Calculated properties

Calculations on Al2PAs (R3m) (+0.5% biaxial strain in the (0001) plane) with GFN1-xTB (tight binding) yield an E$_{strain}$ of 0.486 meV atom⁻¹ and an average in-plane normal stress (+ tensile, − compressive) of 0.718 GPa.
Calculations on ordered Hf$_{0.25}$Zr$_{0.25}$Ti$_{0.5}$Si (Pmmm) with vdW-DF-C09 (remark: doubtful: it includes the strain energy of another functional's geometry) yield a formation energy from the elements of -0.57 eV per atom.
With SCAN, we obtain for VN (P63mc) a N(E$_{F}$) of 0.436 states/eV per atom and an avg. Fermi velocity v$_{F}$ of 2.334 10⁵ m/s.
With PET-MAD-S 1.6 (machine-learned potential), we obtain for ordered In$_{0.5}$Ga$_{0.5}$Sb (R$\bar{3}$m) a volume of 25.8 Å^3/atom.
With PBE, we obtain for CsInSeTe (Pmm2) (on the lattice of CsBiSeTe) (remark: doubtful: the gap is so narrow that the bands may be crossed or inverted) a calculated minimum direct energy gap of 0.235 eV.
With r2SCAN, we obtain for cuprite-type Ag$_{2}$O ([001]–[110] shear strain: +1.2%) a calculated minimum direct energy gap of 0.230 eV. In experiments on unstrained Ag2O (Pn-3m), the band gap is 1.2 eV (300 K).
Calculations on Hf$_{3}$TaNb$_{2}$C$_{6}$ (P$\bar{3}$m1) with PBE yield a density of electronic states g(E) within roughly 0.4 eV on either side of the Fermi level of 0.293 states/eV per atom.
With PBEsol, we obtain for Fe (Im$\bar{3}$m) (starting from a body-centered cubic lattice) a compression modulus of 227 GPa. Measurements on it find a bulk modulus of 169.8 GPa (293 K, soft iron).
With r2SCAN, we obtain for RuNiCu (P3m1) a density of electronic states g(E) within roughly 0.2 eV on either side of the Fermi level of 1.063 states/eV per atom.
Calculations on CoAlNi2 (R3m) with PET-OMat-S (machine-learned potential) yield a lowest optical phonon frequency at Γ (imaginary shown as negative) of 104.0 cm^-1.
Calculations on YSc$_{4}$N$_{5}$ (R$\bar{3}$m) with PET-OMAD-S (machine-learned potential) yield a G$_{VRH}$ of 155.4 GPa, an aggregate Young's modulus Y (VRH) of 368.1 GPa, an elastic constant C$_{11}$ of 400.4 GPa, an elastic constant C$_{12}$ of 93.81 GPa, an elastic constant C$_{13}$ of 88.38 GPa and an elastic constant C$_{33}$ of 407.7 GPa.
With PET-OMat-S (machine-learned potential), we obtain for AuCuSb$_{2}$ (P$\bar{3}$m1) a G$_{VRH}$ of 18.45 GPa, an aggregate Young's modulus Y (VRH) of 51.27 GPa, an elastic constant C$_{11}$ of 101.8 GPa, an elastic constant C$_{12}$ of 69.82 GPa, an elastic constant C$_{13}$ of 56.73 GPa and an elastic constant C$_{33}$ of 125.9 GPa.
Calculations on ordered Cs$_{0.5}$Na$_{0.5}$PbF$_{3}$ (R3) with PBE yield a conduction-band effective mass of 0.74 mₑ.
Calculations on KTaO3 (Pm-3m) (+2% biaxial strain in the (001) plane, other dimensions held) with PBE0 yield a calculated minimum direct energy gap of 4.674 eV. In experiments on unstrained KTaO3 (Pm-3m), the smallest direct gap is 4.35 eV (single crystal, spectroscopic ellipsometry).
Calculations on PbZrS3 (Pnma) with PBE yield a harmonic mean of the directional hole effective masses of 0.885 mₑ.
Calculations on ZrTaAl$_{2}$ (P4/mmm) with PET-OMAD-S (machine-learned potential) yield a volume of 17.5 Å^3/atom.
With r2SCAN, we obtain for ordered In$_{0.5}$Ga$_{0.5}$ (Pm$\bar{3}$m) a density of electronic states g(E) within roughly 0.2 eV on either side of the Fermi level of 0.398 states/eV per atom and an avg. Fermi velocity v$_{F}$ of 14.97 10⁵ m/s.
With PBE+D3(BJ), we obtain for Sn4Se3S5 (Cm) a formation energy from the elements of -0.46 eV per atom.
With PBE, we obtain for Ba$_{2}$LaTaO$_{6}$ (Fm$\bar{3}$m) a mean electronic dielectric constant ε$_{∞}$ of 4.628, a n$_{avg}$ (long-wavelength limit, mean over directions) of 2.151 and a birefringence n$_{∥}$ − n$_{⊥}$ relative to the optic axis of 0.000.
With vdW-DF-cx, we obtain for ordered Hf$_{0.5}$Ti$_{0.5}$VO$_{4}$ (C222) (remark: doubtful: it includes the strain energy of another functional's geometry) a formation energy from the elements of -2.98 eV per atom.
With AM05, we obtain for NbCo (Pm$\bar{3}$m) (under uniaxial strain of +1% in the [111] direction, other dimensions fixed) a net spin moment of 0.00 μ_B/atom.
With PBE, we obtain for Co$_{3}$Ni$_{3}$Sn$_{4}$S$_{4}$ (Cm) (+1.6% biaxial strain parallel to (001)) a density of electronic states g(E) within roughly 0.4 eV on either side of the Fermi level of 0.644 states/eV per atom.
With HSE06, we obtain for an isolated sheet of ordered As$_{2}$Se$_{1.5}$S$_{1.5}$ (uniaxial strain ε$_{xx}$ = -1%, x ∥ shortest lattice vector) (remark: doubtful) an ionization potential of 6.20 eV.
With HSE06, we obtain for cubic perovskite NaNbO$_{3}$ a calculated band-gap energy of 2.97 eV. When NaNbO3 (Pm-3m) is measured, the optical gap is 3.29 eV (cubic, powder, polymerised gel synthesis, UV-visible absorption).